Computed values

Crystal	Space group	System	Theory	Remark	Result	expt.
AuAgPb₆	R3̄m, rhombohedral	-	PET-OMat-S (machine-learned potential)	-	lowest ω_opt(Γ) (< 0 if imaginary) 11.66 cm⁻¹	-
Ga5As3Sb2	Imm2	-	PBE0	-	computed E_g (direct) 1.020 eV	GaAs0.6Sb0.4 (alloy, F-43m): band gap = 0.95 eV (298 K, E0 transition; flash-evaporated films and bulk samples, optical measurement)
ordered Zr₀.₈Hf₀.₂O₂	Immm, orthorhombic	at 3 GPa	PBEsol	-	atomic volume 10.7 A^3/atom	-
LaLuGa₂O₆	I4̄2m, tetragonal	-	HSE03	-	computed E_g (direct) 5.105 eV	-
Ge₂Si	I4/mmm, tetragonal	-	PBEsol	doubtful: it includes the strain energy of another functional's geometry	ΔE (vs. P3m1 phase) 336.5 meV/atom	-
Al₃AsSb₂	Imm2, orthorhombic	-	PET-OMAD-S (machine-learned potential)	-	formation energy -0.21 eV per atom	-
Cs₂Ni₂Cl₃I₃	Cm, monoclinic	-1% uniaxial strain along [001]	PBE	-	longest center-to-vertex distance in the I coordination polyhedron 2.773 Å; average lateral strain 0.287 %	-
rhombohedral BFO	-	at 2.5 GPa	PBEsol	-	maximum site-projected spin moment 3.355 Bohr magnetons	BiFeO3 (R3c) at ambient pressure: ordered moment = 3.75 μB (for Fe)
CuAl	P-6m2	-0.75% uniaxial strain along [0001]	PET-OMAD-S (machine-learned potential)	-	atomic volume 13.2 A^3/atom	unstrained CuAl (C2/m): volume = 14.03 Å³/atom (diffraction)
NbTi3O8	C2/m	-2.4% uniaxial strain along [100]	MACE-MPA-0 (machine-learned potential)	-	strain energy E_s 2.312 meV/atom; uniaxial stress (tension positive) -2.689 GPa	-
ScTiCo₄	F4̄3m, cubic	-	r²SCAN	doubtful: it includes the strain energy of another functional's geometry	formation energy -0.14 eV per atom	-
TiSi₂C₃	P3m1, trigonal	-	PBEsol	-	ρ 3.457 g cm⁻³; average distance from each atom to its closest neighbor 1.913 Å; a-axis lattice constant 3.143 Å; c lattice constant 7.862 Å; average of the 4 shortest interatomic distances from the Ti site 2.005 Å	-
HfSSe	P3m1, trigonal	-	rev-vdW-DF2	without LO-TO splitting	ω_max(Γ) 301 cm⁻¹	-
SrCu₄As₂	R3̄m, rhombohedral	-2% biaxial strain in the (0001) plane	r²SCAN	-	computed E_g 0.00 eV	-
W₄CoAg	R3̄m, rhombohedral	-	PET-OMat-S (machine-learned potential)	without LO-TO splitting	ω_max(Γ) 279 cm⁻¹	-
elemental silver	-	at 6 GPa	WC	-	DOS near E_F (about ±0.2 eV) 0.255 states/eV per atom; average electron speed at the Fermi level 14.42 10⁵ m/s	-
AuCu₂Sn	P6̄m2, hexagonal	-	PET-OMat-S (machine-learned potential)	-	lowest ω_opt(Γ) (< 0 if imaginary) 83.78 cm⁻¹	-
ordered Sn₀.₅Ge₀.₅	F4̄3m, cubic	at 4 GPa	PBEsol	-	a-axis lattice constant 5.981 Å; ρ 5.939 g cm⁻³; average distance from each atom to its closest neighbor 2.590 Å	-
alpha-manganese(II) telluride	-	-3% biaxial strain in the (0001) plane	PBE+rVV10L	-	average electron speed at the Fermi level 3.427 10⁵ m/s; maximum site-projected spin moment 3.868 Bohr magnetons	unstrained MnTe (NiAs type, P63/mmc): ordered moment = 5 μB (for Mn)
MgCdCo₄O₆	P3m1, trigonal	+2.25% biaxial strain in the (0001) plane	PBE	-	maximum site-projected spin moment 2.557 Bohr magnetons; strain energy E_s 6.580 meV/atom; average in-plane stress (tensile positive) 3.635 GPa	-
WMo₃S₄Se₄	P3m1, trigonal	-1.5% uniaxial strain along [11-20]	GFN1-xTB (tight binding)	doubtful: it relaxed to a cell whose proportions differ from the given one's by over 8%	computed E_g 0.49 eV	-
Sn5MgO6	P4mm	+0.8% biaxial strain in the (001) plane	PET-OMat-S+D3(BJ) (machine-learned potential)	-	atomic volume 17.2 A^3/atom	-
tantalum mononitride	P6₃/mmc, hexagonal	-	r²SCAN	without LO-TO splitting	ω_max(Γ) 517 cm⁻¹	-
Sr₂TiSnO₆	P4/mmm, tetragonal	on the lattice of Ba2TiSnO6	PBE	-	computed E_g 1.72 eV	-
TiWRh₂	P4/mmm, tetragonal	-	CHGNet 0.3.0 (machine-learned potential)	-	atomic volume 15.0 A^3/atom	-
RuCuAl	P3m1, trigonal	at 9 GPa	r²SCAN	-	atomic volume 12.7 A^3/atom	-
CrSeTe	P3m1, trigonal	+0.75% shear strain between [0001] and [11-20]	optB88-vdW	-	computed E_g 0.00 eV	-
ordered NbAs₀.₅P₀.₅	Pc, monoclinic	+1.5% uniaxial strain along [010]	PBE	-	a-axis lattice constant 4.822 Å; b lattice parameter 4.892 Å; c lattice constant 6.234 Å; ρ 7.142 g cm⁻³; average distance from each atom to its closest neighbor 2.565 Å; shortest P–neighbor distance in the first coordination shell 2.558 Å	-
hexagonal zinc(II) selenide	-	-	PBEsol	-	atomic volume 22.4 A^3/atom	volume = 22.39 Å³/atom (diffraction)
ordered Sn₀.₅Si₀.₅O₂	F4̄3m, cubic	-	SevenNet-l3i5 (machine-learned potential)	-	Hill shear modulus 21.03 GPa; modulus of elasticity (Hill average) 58.89 GPa; C11 112.9 GPa; C12 91.05 GPa; C44 32.56 GPa; Voigt-Reuss-Hill Poisson ratio ν_VRH 0.400	-
HfZr3O8	P-4m2	-1.5% biaxial strain in the (001) plane	PBEsol	-	atomic volume 10.8 A^3/atom	-
CuRu₃Al₂	P3̄m1, trigonal	on the lattice of NbRu3Al2	PBEsol	-	DOS near E_F (about ±0.2 eV) 1.239 states/eV per atom	-